First-principles data

WTiSi2 (R-3m); PET-OMat-S (machine-learned potential); elastic constant C44 95.65 GPa; Poisson's ratio (Hill average) 0.349; longitudinal speed of sound in a polycrystal 5.155 km/s; transverse speed of sound in a polycrystal 2.485 km/s; elastic Debye temperature 329.3 K
cubic Cd<sub>4</sub>TeS<sub>3</sub> (No. 215), +2.4% [111] uniaxial strain, lateral dimensions fixed; GGA-PBEsol; mean distance to the nearest neighbour 2.593 Å; shortest distance from S to its first shell of neighbours 2.565 Å; longest distance from S to its first shell of neighbours 2.579 Å
PdPtGeSi (Pm), at 10 GPa; r²SCAN+rVV10+SOC; density of states at the Fermi level 0.237 states/eV per atom
trigonal Sc<sub>3</sub>C<sub>2</sub>I (No. 164); GGA-PBE (remark: doubtful: the gap is so narrow that the bands may be inverted); mean electron effective mass 0.43 m_e
orthorhombic KLaCrO<sub>4</sub> (No. 65), ferromagnetic (001) planes stacked antiferromagnetically; GGA-PBE; calculated band gap 0.0 eV
monoclinic Pd<sub>2</sub>Se<sub>3</sub>S (No. 4), (001)-plane biaxial strain: +1%; rev-vdW-DF2; volume 21 Å³/atom
matlockite-type SrFCl; GGA-PBE; static dielectric constant 10; vs observed: static permittivity 7 (along c)
tungsten(IV) telluride (WTe<sub>2</sub>), nanosheet, +0.8% equibiaxial in-plane strain; GGA-PBEsol; calculated smallest direct gap 1.113 eV
RuRh2Co2 (I4/mmm); MACE-MPA-0 (machine-learned potential); volume 13 Å³/atom
B3NP2 (P3m1), +0.75% uniaxial strain along [11-20]; GGA-PBE; hole mass (harmonic mean over directions) 0.354 m_e; energy relative to the unstrained cell 0.505 meV/atom; uniaxial stress, positive in tension 2.309 GPa
antifluorite diberyllium carbide, +3% [110] uniaxial strain, lateral dimensions fixed; GGA-PBEsol; mean distance to the nearest neighbour 1.867 Å; shortest distance from C to its first shell of neighbours 1.867 Å; longest distance from C to its first shell of neighbours 1.908 Å
orthorhombic Li<sub>3</sub>Ag<sub>3</sub>Sn<sub>2</sub> (No. 25), biaxially strained by -4.5% in the (001) plane, cell otherwise fixed; GGA-PBE; mean distance to the nearest neighbour 2.790 Å; shortest distance from Li to its first shell of neighbours 2.768 Å; longest distance from Li to its first shell of neighbours 2.992 Å
orthorhombic BeZnSeTe (No. 25), (100)-plane biaxial strain: +2.4%; PBE+D3(BJ); lowest optical phonon at the zone centre (negative if imaginary) 43.13 cm⁻¹
monoclinic TaVO<sub>5</sub> (No. 6); PET-OMAD-S (machine-learned potential); volume 12 Å³/atom; vs observed: TaVO5 (Pnma): volume 16.19 Å³/atom (diffraction)
rhombohedral In<sub>3</sub>GaSe<sub>2</sub>S<sub>2</sub> (No. 160); PET-OMat-S+D3(BJ) (machine-learned potential); formation energy -0.6 eV/atom
beta-pyrochlore CsOs<sub>2</sub>O<sub>6</sub>, under 12 GPa pressure; r²SCAN; lattice constant a 9.916 Å; density 8.303 g/cm³; mean distance to the nearest neighbour 2.007 Å; shortest distance from Os to its first shell of neighbours 1.877 Å; longest distance from Os to its first shell of neighbours 1.877 Å; change in volume -6.775 %; vs observed: CsOs2O6 (beta-pyrochlore, cubic, Fd-3m) at ambient pressure: a = 10.148 Å (300 K, powder XRD)